r2SCAN meta-GGA predicts that monoclinic NaCl2 (C2/m, no. 12) has a calculated smallest direct gap of 3.088 eV.
HSE06 hybrid DFT predicts that tetragonal CsMg4Sb3 (P4/mmm, no. 123) has a calculated smallest direct gap of 1.558 eV.
DFT (PBEsol) predicts that tetragonal InGaAl2N4 (P-42m, no. 111) (under biaxial strain of -1% in the (001) plane) has a calculated smallest direct gap of 1.924 eV.
HSE06 hybrid DFT predicts that trigonal Al6P5As (P3m1, no. 156) (at 1.5 gigapascals) has a calculated smallest direct gap of 3.011 eV.
r2SCAN0 predicts that triclinic CsYIn2I4Br2 (P1, no. 1) (uniaxial strain ∥ [001]: +2%) has a calculated smallest direct gap of 3.943 eV.
HSE06+D3(BJ) predicts that monoclinic Bi4SOSe2Cl4 (Cm, no. 8) (uniaxial strain ∥ [001]: +1.5%) has a calculated smallest direct gap of 2.319 eV.
DFT-LDA predicts that tetragonal SnSi4C5 (I-4, no. 82) has a calculated smallest direct gap of 2.127 eV.
HSE06 hybrid DFT gives scheelite-type barium molybdate (under biaxial strain of -0.75% in the (001) plane) a calculated smallest direct gap of 5.607 eV. In experiments on unstrained BaMoO4 (scheelite, I41/a), the optical gap is 4.3 eV (powder, solid-state synthesis at 900 C, crystallite size 154 nm, UV-Vis absorption).
DSH predicts that Bi4As2Se3 (P-3m1) has a calculated smallest direct gap of 0.573 eV.
HSE06 hybrid DFT predicts that orthorhombic B3N2P (Imm2, no. 44) (under biaxial strain of -1% in the (100) plane) has a calculated smallest direct gap of 1.733 eV.
GW (G0W0@HSE06) predicts that trigonal MgZn5Se6 (P3m1, no. 156) has a calculated smallest direct gap of 3.054 eV.
r2SCAN meta-GGA predicts that rhombohedral Bi4SeTe5 (R-3m, no. 166) has a calculated smallest direct gap of 0.553 eV.
HSE06 hybrid DFT predicts that tetragonal Ba3BeN2O (P4/mmm, no. 123) has a calculated smallest direct gap of 1.495 eV.
DFT (PBEsol) gives rhombohedral Cu3TaS3Se (R3m, no. 160) a calculated smallest direct gap of 2.199 eV.
LAK gives monoclinic YIn2GaN4 (Pm, no. 6) a calculated smallest direct gap of 1.428 eV.
GW (G0W0@r2SCAN) predicts that orthorhombic TiGeO4 (Pmc2_1, no. 26) has a calculated smallest direct gap of 5.485 eV.
HSE06 hybrid DFT gives monoclinic K2CaCl4 (C2/m, no. 12) a calculated smallest direct gap of 6.378 eV, a shear modulus (Hill average) of 9.56 GPa, a Young's modulus (Hill average) of 24.08 GPa, a Poisson's ratio (Hill average) of 0.259, a longitudinal speed of sound in a polycrystal of 3.773 km/s and a transverse speed of sound in a polycrystal of 2.153 km/s.
DD-r2SCANH+SOC gives rhombohedral NaBiSe2 (R-3m, no. 166) a calculated smallest direct gap of 1.391 eV.
HSE06 hybrid DFT predicts that tetragonal strontium dicarbide (I4/mmm, no. 139) (under biaxial strain of -3% in the (001) plane) has a calculated smallest direct gap of 3.635 eV, an energy relative to the unstrained cell of 13.75 meV/atom and a mean in-plane stress, positive in tension of -4.084 GPa.
DD-RSH-CAM predicts that zinc-blende boron phosphide ((111) in-plane biaxial strain of -3.6%, no out-of-plane cell relaxation) has a calculated smallest direct gap of 3.881 eV. In the lab, BP (F-43m) shows a smallest direct gap of 4.25 eV (film, photo- and electroreflectance).
TASK gives tetragonal In4AlN5 (I-4m2, no. 119) a calculated smallest direct gap of 0.928 eV.
rMS-RPBEl predicts that post-perovskite magnesium metagermanate (Cmcm, no. 63) (under biaxial strain of -2% in the (010) plane) has a calculated smallest direct gap of 3.329 eV. Experimentally, unstrained MgGeO3 (Pbca) has an optical gap of 5.68 eV (polycrystal, 295 K, diffuse reflectance).
PBE0 gives rhombohedral AuSnAs (R3m, no. 160) a calculated smallest direct gap of 1.877 eV.
DFT (PBEsol) predicts that α-tin(II) sulfide (uniaxial strain ∥ [001]: +2%) (remark: doubtful: it relaxed to a cell whose proportions differ from the given one's by over 8%) has a calculated smallest direct gap of 0.706 eV. Experiment gives unstrained SnS (orthorhombic, Pnma) a smallest direct gap of 1.3 eV.